Simulation summary

Compound	Symmetry	measured	Theory	Remark	Result
Cu2Al2TeS3	C2	-	r2SCAN meta-GGA	-	κ_lat along the a axis at room temperature from the phonon Boltzmann equation in r2SCAN 6.33 W/m·K; lattice contribution to the thermal conductivity along b at room temperature (Boltzmann transport, r2SCAN meta-GGA) 5.03 W/m·K; lattice thermal conductivity along [001] at room temperature obtained by solving the BTE with r2SCAN force constants 5.94 W/m·K; phonon mean free path at 50% cumulative lattice thermal conductivity at room temperature (BTE, r2SCAN) 165.3 nm; lattice contribution to the thermal conductivity at room temperature (directional average, single isotope per element, r2SCAN + BTE) 5.80 W/m·K; r2SCAN BTE 4ph share of heat-carrying phonon scattering at room temperature 12.7 %
Mg3Te2Se	Cc	-	r²SCAN+rVV10	-	κ_lat along the a axis at room temperature from the phonon Boltzmann equation in r2SCAN 8.99 W/m·K; lattice contribution to the thermal conductivity along b at room temperature (Boltzmann transport, r2SCAN meta-GGA) 7.85 W/m·K; lattice thermal conductivity along [001] at room temperature obtained by solving the BTE with r2SCAN force constants 8.94 W/m·K; phonon mean free path at 50% cumulative lattice thermal conductivity at room temperature (BTE, r2SCAN) 121.2 nm; lattice contribution to the thermal conductivity at room temperature (directional average, single isotope per element, r2SCAN + BTE) 8.89 W/m·K; r2SCAN BTE 4ph share of heat-carrying phonon scattering at room temperature 15.3 %
β-GaS	P63/mmc	thermal conductivity = 10 W/(m K) (single crystal, in the basal plane, 295 K, steady-state heat flow)	r²SCAN+rVV10	-	κ_lat along the a axis at room temperature from the phonon Boltzmann equation in r2SCAN 40.82 W/m·K; lattice contribution to the thermal conductivity along b at room temperature (Boltzmann transport, r2SCAN meta-GGA) 40.82 W/m·K; lattice thermal conductivity along [001] at room temperature obtained by solving the BTE with r2SCAN force constants 3.04 W/m·K; phonon mean free path at 50% cumulative lattice thermal conductivity at room temperature (BTE, r2SCAN) 144.8 nm; lattice contribution to the thermal conductivity at room temperature (directional average, single isotope per element, r2SCAN + BTE) 30.29 W/m·K; r2SCAN BTE 4ph share of heat-carrying phonon scattering at room temperature 11.0 %
LiPrAg2P2	P-3m1, No. 164	-	r²SCAN+rVV10	without scattering by electrons	κ_lat along the a axis at room temperature from the phonon Boltzmann equation in r2SCAN 1.62 W/m·K; lattice contribution to the thermal conductivity along b at room temperature (Boltzmann transport, r2SCAN meta-GGA) 1.62 W/m·K; lattice thermal conductivity along [001] at room temperature obtained by solving the BTE with r2SCAN force constants 1.11 W/m·K; lattice contribution to the thermal conductivity at room temperature (directional average, single isotope per element, r2SCAN + BTE) 1.45 W/m·K; max. principal κL (300 K, BTE, r2SCAN) 1.62 W/m·K
Rb2Li2SiO4	P-1, No. 2	-	r2SCAN meta-GGA	-	κ_lat along the a axis at room temperature from the phonon Boltzmann equation in r2SCAN 1.47 W/m·K; lattice contribution to the thermal conductivity along b at room temperature (Boltzmann transport, r2SCAN meta-GGA) 1.43 W/m·K; lattice thermal conductivity along [001] at room temperature obtained by solving the BTE with r2SCAN force constants 1.08 W/m·K; phonon mean free path at 50% cumulative lattice thermal conductivity at room temperature (BTE, r2SCAN) 12.0 nm; lattice contribution to the thermal conductivity at room temperature (directional average, single isotope per element, r2SCAN + BTE) 1.33 W/m·K; r2SCAN BTE 4ph share of heat-carrying phonon scattering at room temperature 15.7 %
ilmenite sodium niobium oxide	-	-	r²SCAN+rVV10	-	κ_lat along the a axis at room temperature from the phonon Boltzmann equation in r2SCAN 6.76 W/m·K; lattice contribution to the thermal conductivity along b at room temperature (Boltzmann transport, r2SCAN meta-GGA) 6.76 W/m·K; lattice thermal conductivity along [001] at room temperature obtained by solving the BTE with r2SCAN force constants 3.32 W/m·K; phonon mean free path at 50% cumulative lattice thermal conductivity at room temperature (BTE, r2SCAN) 26.3 nm; lattice contribution to the thermal conductivity at room temperature (directional average, single isotope per element, r2SCAN + BTE) 5.62 W/m·K; r2SCAN BTE 4ph share of heat-carrying phonon scattering at room temperature 6.8 %
CdIn2GeAs4	I-42m	-	r²SCAN+rVV10	-	κ_lat along the a axis at room temperature from the phonon Boltzmann equation in r2SCAN 10.00 W/m·K; lattice contribution to the thermal conductivity along b at room temperature (Boltzmann transport, r2SCAN meta-GGA) 10.00 W/m·K; lattice thermal conductivity along [001] at room temperature obtained by solving the BTE with r2SCAN force constants 9.22 W/m·K; phonon mean free path at 50% cumulative lattice thermal conductivity at room temperature (BTE, r2SCAN) 262.0 nm; lattice contribution to the thermal conductivity at room temperature (directional average, single isotope per element, r2SCAN + BTE) 9.82 W/m·K; r2SCAN BTE 4ph share of heat-carrying phonon scattering at room temperature 15.6 %
CdZnTe2	I-42d	Cd0.5Zn0.5Te (alloy, F-43m): thermal conductivity = 2.473 W/(m K) (295 K, photopyroelectric diffusivity and effusivity)	r²SCAN+rVV10	-	κ_lat along the a axis at room temperature from the phonon Boltzmann equation in r2SCAN 5.53 W/m·K; lattice contribution to the thermal conductivity along b at room temperature (Boltzmann transport, r2SCAN meta-GGA) 5.53 W/m·K; lattice thermal conductivity along [001] at room temperature obtained by solving the BTE with r2SCAN force constants 5.08 W/m·K; phonon mean free path at 50% cumulative lattice thermal conductivity at room temperature (BTE, r2SCAN) 168.4 nm; lattice contribution to the thermal conductivity at room temperature (directional average, single isotope per element, r2SCAN + BTE) 5.45 W/m·K; r2SCAN BTE 4ph share of heat-carrying phonon scattering at room temperature 21.2 %
PrZnSbO	P4/nmm	-	r2SCAN meta-GGA	-	κ_lat along the a axis at room temperature from the phonon Boltzmann equation in r2SCAN 4.43 W/m·K; lattice contribution to the thermal conductivity along b at room temperature (Boltzmann transport, r2SCAN meta-GGA) 4.43 W/m·K; lattice thermal conductivity along [001] at room temperature obtained by solving the BTE with r2SCAN force constants 1.88 W/m·K; phonon mean free path at 50% cumulative lattice thermal conductivity at room temperature (BTE, r2SCAN) 13.2 nm; lattice contribution to the thermal conductivity at room temperature (directional average, single isotope per element, r2SCAN + BTE) 3.60 W/m·K; r2SCAN BTE 4ph share of heat-carrying phonon scattering at room temperature 12.0 %
MgSn(BO3)2	R-3	-	r²SCAN+rVV10	-	κ_lat along the a axis at room temperature from the phonon Boltzmann equation in r2SCAN 19.26 W/m·K; lattice contribution to the thermal conductivity along b at room temperature (Boltzmann transport, r2SCAN meta-GGA) 19.26 W/m·K; lattice thermal conductivity along [001] at room temperature obtained by solving the BTE with r2SCAN force constants 13.58 W/m·K; phonon mean free path at 50% cumulative lattice thermal conductivity at room temperature (BTE, r2SCAN) 64.8 nm; lattice contribution to the thermal conductivity at room temperature (directional average, single isotope per element, r2SCAN + BTE) 18.21 W/m·K; r2SCAN BTE 4ph share of heat-carrying phonon scattering at room temperature 2.9 %
SrTiN2	P4/nmm, No. 129	-	r2SCAN meta-GGA	-	κ_lat along the a axis at room temperature from the phonon Boltzmann equation in r2SCAN 11.33 W/m·K; lattice contribution to the thermal conductivity along b at room temperature (Boltzmann transport, r2SCAN meta-GGA) 11.33 W/m·K; lattice thermal conductivity along [001] at room temperature obtained by solving the BTE with r2SCAN force constants 9.65 W/m·K; phonon mean free path at 50% cumulative lattice thermal conductivity at room temperature (BTE, r2SCAN) 27.9 nm; lattice contribution to the thermal conductivity at room temperature (directional average, single isotope per element, r2SCAN + BTE) 10.85 W/m·K; r2SCAN BTE 4ph share of heat-carrying phonon scattering at room temperature 6.3 %
chalcopyrite ZGP	-	thermal conductivity = 35 W/(m K) (in the basal plane, 300 K), thermal conductivity = 36 W/(m K) (chalcopyrite, single crystal, along c)	r²SCAN+rVV10	-	κ_lat along the a axis at room temperature from the phonon Boltzmann equation in r2SCAN 44.24 W/m·K; lattice contribution to the thermal conductivity along b at room temperature (Boltzmann transport, r2SCAN meta-GGA) 44.24 W/m·K; lattice thermal conductivity along [001] at room temperature obtained by solving the BTE with r2SCAN force constants 42.35 W/m·K; phonon mean free path at 50% cumulative lattice thermal conductivity at room temperature (BTE, r2SCAN) 496.2 nm; lattice contribution to the thermal conductivity at room temperature (directional average, single isotope per element, r2SCAN + BTE) 47.80 W/m·K; r2SCAN BTE 4ph share of heat-carrying phonon scattering at room temperature 9.4 %